{"compound": "wurtzite gallium monophosphide", "method": "PBE+D4", "calculated E_g^dir [eV]": 1.380, "expt.": "GaP (P63mc): band gap = 2.19 eV (nanostructure, film, 10 K, photoluminescence excitation)"}
{"compound": "Zr2SnSiO8", "space_group": "I-4m2", "system": "+2% biaxial strain in the (001) plane", "method": "HSE06@PBE", "calculated E_g^dir [eV]": 5.101}
{"compound": "trigonal InGa4AlN6", "space_group": "P3m1, #156", "method": "GGA-PBE", "calculated E_g^dir [eV]": 0.923}
{"compound": "ordered InSe0.75S0.25", "system": "ultrathin sheet, both in-plane lattice constants changed by +2%", "method": "GGA-PBE", "calculated E_g^dir [eV]": 1.216}
{"compound": "rhombohedral GeSi2N4", "space_group": "R3m, #160", "method": "HSE06@PBE", "calculated E_g^dir [eV]": 4.039}
{"compound": "CdMgSSe", "space_group": "P3m1", "method": "LDA", "calculated E_g^dir [eV]": 1.278}
{"compound": "rhombohedral Li2ZrMoO6", "space_group": "R3, #146", "method": "GGA-PBE", "calculated E_g^dir [eV]": 2.722}
{"compound": "monoclinic ordered LiTa0.5Nb0.5N2", "space_group": "C2/m, #12", "method": "HSE06@PBE", "calculated E_g^dir [eV]": 2.154}